First-principles data

With PBE, we obtain for Te on the I site (Te(I)) in AgO4I (I-42m, #121) (under -1% of biaxial strain in the (001) plane (on the ordered crystal's own axes), 12.5% Te) (remark: doubtful) a total spin magnetic moment of the cell of 0.999 μ_B and a max. atomic spin moment m_s of 0.089 μ_B.

With r2SCAN, we obtain for In2AgCd5 (I4/mmm, #139) a N(E) within ~0.4 eV of E_F of 0.329 states/eV per atom.

Calculations on a neutral Al-on-Sb antisite in Al2PSb (R3m) (28-atom cell) with RPBE (remark: doubtful) yield a total spin magnetic moment of the cell of 0.213 μ_B and a max. atomic spin moment m_s of 0.055 μ_B.

With PBE, we obtain for a TiRuO4(010) slab (Cmmm, #65) (10.0 Å film) a work function of 5.68 eV.

With PBE, we obtain for the (10-10) surface of Mg2Zn (P-62m) (4.6 Å film) a work function of 3.72 eV.

With PBEsol, we obtain for Pb2Si3Ge5 (C2) an E_f of 0.16 eV/atom.

Calculations on Ta3Si3C5 (Cm, #8) with PBEsol yield an E_f of 0.06 eV/atom.

Calculations on a Ti2FeS4(001) slab (C2/m, #12) (15.2 Å film) with PBE (remark: doubtful) yield a work function of 4.98 eV.

With LDA, we obtain for a neutral S vacancy in a sheet of NbS2 (36-atom cell, S-rich) (remark: doubtful: it includes the strain energy of another functional's geometry) a defect formation energy of 1.86 eV.

With PBE+D3(BJ), we obtain for a 2D sheet of InS (P6_3/mmc, #194) (1 layer) an IP of 6.41 eV.

Calculations on W2NbTaS8 (Cmm2, #35) with PBE yield a mean atomic volume of 19.8 Å³ per atom.

Calculations on a (0001) film of Pb3Sn (about 11 Å thick, with Cu for the outermost Pb) with LDA yield a work function of 4.71 eV.

Calculations on NiLiO2 (I4_1/amd, #141) with PBE yield an E_f of -1.28 eV/atom. Experiment gives NiLiO2 (R-3m) a formation enthalpy of -593.2 kJ/mol (powder, 298 K, high-temperature oxide melt drop solution calorimetry).

Calculations on a film, in (110) orientation, of Hg2K (about 11 Å thick, with Cd for the outermost Hg) with PBEsol (remark: doubtful) yield a N(E) within ~0.2 eV of E_F of 0.464 states/eV per atom.

With SevenNet-0 (machine-learned potential), we obtain for a Mo5W(100) slab (C2/m, #12) (11.5 Å film) an E_surf of 2.84 J m-2.

With PBEsol, we obtain for a Pb2Pd(101) slab (I4/mcm, #140) (8.9 Å film) a N(E) within ~0.2 eV of E_F of 0.560 states/eV per atom.

Calculations on B substituting for Si (site 2 of 4) in Si (P-1) (1 in 32) with PBEsol (remark: doubtful: it includes the strain energy of another functional's geometry) yield a substitution energy E_sub of 1.02 eV.

With PBE, we obtain for CuCo (P-3m1, #164) (remark: without LO-TO splitting) a highest-frequency Γ mode without LO–TO splitting of 302 1/cm.

With PBE+D3(BJ), we obtain for a sheet of AuBr (P42/ncm) (5 layers) an IP of 5.29 eV.

With PBE, we obtain for a half-Heusler PtMnSb(110) slab (6.6 Å film) an average nearest-neighbour interatomic distance of 2.638 Å, an extent of the slab's atomic coordinates along the surface normal of 4.772 Å and a shortest nearest-neighbor distance of 2.553 Å.

Calculations on TiHf3O8 (C222, #21) with PBE yield a calculated widest DOS gap near the Fermi level E_F of 3.033 eV and a calculated energy of the lowest unoccupied state relative to the highest occupied state of 3.033 eV.

With PBE, we obtain for a neutral Sn-on-Ag antisite (Sn(Ag)) (site 1 of 3) in Sn2Cu3Ag3 (Pm, #6) (32-atom cell) a N(E) within ~0.4 eV of E_F of 0.251 states/eV per atom.

Calculations on an IrWO4(100) slab (Cmmm, #65) (6.5 Å film) with PBEsol yield a N(E) within ~0.2 eV of E_F of 0.513 states/eV per atom.

Calculations on Cl on the S site (Cl(S)) in 1T-HfS2 (1 in 18) with r2SCAN+D3(BJ) yield a unit-cell edge length a of 3.608 Å, a c lattice constant of 5.890 Å, an average distance from the impurity site to the 3 nearest atoms of 2.669 Å and a relative change in volume per atom of -0.239 %.